DFT results

r2SCAN+rVV10 predicts that the (112) surface of As₂O₅ (No. 62) (remark: perhaps lowered by a distortion) has a γ_surf of 0.95 J/m².

r²SCAN predicts that ZrMg₂₂Nd₆ (No. 160) (no spin) has an E_form of -0.07 eV atom⁻¹.

r²SCAN predicts that the (110) surface of Ti4Pt2C3 (P4/mmm) has an E_ad of F using r²SCAN of -2.00 eV.

r2SCAN+U gives NiNa₂O₃ (No. 70) an atomic volume of 9.8 Å3/atom.

r2SCAN+rVV10 gives GaZn₃NaSe₅ (No. 198) a net spin moment of 0.00 μB per atom.

HSE predicts that Bi₂Te₃ (No. 166) has a calculated minimum direct energy gap of 1.38 eV. Experiment gives it a smallest direct gap of 0.18 eV.

an independent-particle absorption spectrum (r2SCAN, shifted to HSE06's gap) predicts that Be₅Hg₂Mg₃F₂₀ (No. 88) (gap: HSE06, wavelength: 589, thickness: 500) has a calculated offset of the absorption edge above E_g of 0.47 eV, a n(589 nm) of 1.51 and a birefringence value (Δn) at λ = 589 nm of 0.005.

HSE predicts that Nb₃AgY₁₁IO₂₈ (No. 3) has an atomic volume of 13.4 Å3/atom.

r2SCAN+U+rVV10 gives Mn₂Se₄O₁₃ (No. 147) an E_form of -0.99 eV atom⁻¹.

r²SCAN predicts that CdBaO₂ (No. 154) has a D_calc of 5.97 g/cm3, an energy above the convex hull of competing phases of 65 meV atom⁻¹ and an atomization energy per atom of 4.19 eV atom⁻¹.

r2SCAN+rVV10 gives MgSb₂O₆ (No. 162) an E_form of -1.94 eV atom⁻¹. Measurements on MgSb2O6 (P42/mnm) find a formation enthalpy of -1733 kJ/mol (at 298 K, from the Gibbs energy and entropy).

r²SCAN gives the (211) surface of Pt₂TiMg (No. 59) a γ_surf of 1.48 J/m².

r²SCAN predicts that Al₈Ag₅₅Mo (No. 123) has a net spin moment of 0.00 μB per atom.

r2SCAN+rVV10 gives the (0001) surface of Sc₃Cs₂O₂N₂ (No. 164) a γ_surf of 0.07 J/m².

HSE06 with spin-orbit coupling where it matters, averaged at 300 K predicts that Ga₂ZnP₂S (No. 31) (carriers: holes) has a HSE06 mean hole effective mass m_h* of 0.34 m₀.

r2SCAN+rVV10 gives WTeO5 (P21) a D_calc of 6.44 g/cm3, an energy above the convex hull of competing phases of 108 meV atom⁻¹ and an atomization energy per atom of 5.30 eV atom⁻¹.

r2SCAN+rVV10 gives the (100) surface of Mg5In4Ga4Se17 (I-4) a VBM depth below vacuum of 6.19 eV.

r2SCAN+rVV10 predicts that W₃AlTe₆ (No. 44) has a calculated bandgap of 0.84 eV.

r²SCAN predicts that Be₄Ir₇Si₃ (No. 166) has an atomic volume of 11.7 Å3/atom.

r2SCAN+U gives Mn₄Ca₃NaHSi₈O₂₃ (No. 1) an energy gain of the FM state over the most stable alternative spin configuration of -11 meV per magnetic atom.

HSE predicts that NiB₁₄₄O₂₃ (No. 156) has a calculated bandgap of 2.89 eV.

r²SCAN predicts that the (13-41) surface of Nb₃BiAg₃Na₉O₁₆ (No. 160) (remark: may be polar) has a γ_surf of 0.65 J/m².

r2SCAN+rVV10 gives Bi₂Ti₂LaKO₂ (No. 129) an elastic shear modulus of 29 GPa and an E-modulus of 72 GPa.

r²SCAN gives Ti₅ON₄ (No. 71) a surface energy γ of the lowest-energy face in its most stable termination of 1.35 J/m² and a work function Φ for the most stable facet and termination of 2.58 eV.

r²SCAN gives Pt₈Mo (No. 139) an E_form of -0.19 eV atom⁻¹.

HSE gives Mg₃Cs₂Te₄ (No. 72) a calculated minimum direct energy gap of 3.40 eV.

r2SCAN+rVV10 gives the (0001) surface of Sc₂CdSeS₃ (No. 166) a γ_surf of 0.91 J/m².

r²SCAN predicts that ThTiO4 (I41/a) has an atomic volume of 13.1 Å3/atom.

r²SCAN predicts that MnCuS₂ (No. 122) has an elastic shear modulus of 17 GPa and an E-modulus of 48 GPa.

HSE06 with spin-orbit coupling gives MgBi₄O₈ (No. 2) a HSE06 direct–fundamental gap difference including SOC of 0.14 eV and a HSE06 energy gap without minus with spin-orbit interaction of 0.03 eV.

r2SCAN+U predicts that ilmenite-type VCuO₃ (No. 148) has an atomic volume of 9.9 Å3/atom.

HSE gives Fe₂O₃ (No. 12) an E_form of -1.73 eV atom⁻¹. Experimentally, Fe2O3 (haematite, R-3c) has a formation enthalpy of -824.2 kJ/mol (298.15 K).